Simulation summary

## CoIrNb [P6<sub>3</sub>/mmc]
r²SCAN results
lattice parameter a: 4.232 Å
lattice parameter c: 5.344 Å
volumetric mass density: 13.79 g/cm3
mean NN distance: 2.519 Å
min. Co–1NN distance: 2.443 Å
largest Co–ligand distance in the first coordination shell: 2.785 Å

## CoTa<sub>2</sub> [I4/mcm], biaxial ε<sub>∥</sub> = +2%, (110) plane
r²SCAN results
lattice parameter a: 6.073 Å
lattice parameter c: 5.065 Å
volumetric mass density: 14.98 g/cm3
mean NN distance: 2.581 Å
min. Co–1NN distance: 2.533 Å
largest Co–ligand distance in the first coordination shell: 2.635 Å
measured: unstrained CoTa2 (I4/mcm): a = 6.116, c = 4.969 Å (diffraction)

## N<sub>2</sub>W [P-6m2]
r²SCAN results
lattice parameter a: 2.910 Å
lattice parameter c: 3.893 Å
volumetric mass density: 12.32 g/cm3
mean NN distance: 1.640 Å
mean interatomic distance between tungsten and its 6 nearest neighbouring atoms: 2.087 Å
measured: N2W (hexagonal): density 7700 kg/m³, or 7.7 g/cm³

## Au<sub>3</sub>KNa<sub>2</sub>PSb [R3m], biaxial ε<sub>∥</sub> = -0.8%, (0001) plane
r²SCAN results
lattice parameter a: 5.837 Å
lattice parameter c: 20.14 Å
volumetric mass density: 6.947 g/cm3
mean NN distance: 2.765 Å
min. Sb–1NN distance: 2.713 Å
largest Sb–ligand distance in the first coordination shell: 2.713 Å

## AlN<sub>3</sub>Sc<sub>2</sub> [Immm], P = 6 GPa
PBEsol results
lattice parameter a: 3.034 Å
b lattice parameter: 4.371 Å
lattice parameter c: 9.072 Å
volumetric mass density: 4.386 g/cm3
mean NN distance: 2.109 Å
min. N–1NN distance: 2.075 Å

## AgCuGeS<sub>2</sub>Te [Cm]
r²SCAN results
lattice parameter a: 12.99 Å
b lattice parameter: 4.015 Å
lattice parameter c: 5.837 Å
volumetric mass density: 5.260 g/cm3
mean NN distance: 2.355 Å
interaxial angle β in the conventional cell: 115.4 deg

## Sb<sub>2</sub>Zn [Pna2<sub>1</sub>]
HSE06 results
lattice parameter a: 10.64 Å
b lattice parameter: 5.959 Å
lattice parameter c: 5.964 Å
volumetric mass density: 5.427 g/cm3
mean NN distance: 2.657 Å
mean interatomic distance between zinc and its 4 nearest neighbouring atoms: 2.672 Å

## Hf<sub>3</sub>Mg<sub>3</sub>NiPd<sub>5</sub> [Cmm2], P = 16 GPa
r²SCAN results
remark: doubtful: the k-mesh, or the interpolation on it, may be too coarse
lattice parameter a: 4.344 Å
b lattice parameter: 13.03 Å
largest Mg–ligand distance in the first coordination shell: 3.307 Å

## h-BN [P6<sub>3</sub>/mmc]
r²SCAN+rVV10 results
lattice parameter a: 2.502 Å
lattice parameter c: 6.462 Å
volumetric mass density: 2.352 g/cm3
mean NN distance: 1.445 Å
min. N–1NN distance: 1.445 Å
largest N–ligand distance in the first coordination shell: 1.445 Å
measured: a = 2.507 Å (hexagonal, h-BN, 297 K), density 2.2 g/cm³ (hexagonal)

## Ca<sub>4</sub>In [I4/m]
r²SCAN results
remark: doubtful: the k-mesh, or the interpolation on it, may be too coarse
lattice parameter a: 9.827 Å
lattice parameter c: 3.837 Å

## Mo<sub>2</sub>Ta [P4/mmm]
r²SCAN results
lattice parameter a: 3.193 Å
lattice parameter c: 9.595 Å
volumetric mass density: 12.66 g/cm3
mean NN distance: 2.754 Å

## K3H2F [P-3m1]
r²SCAN results
lattice parameter a: 3.904 Å
lattice parameter c: 9.564 Å
volumetric mass density: 1.819 g/cm3
mean NN distance: 2.745 Å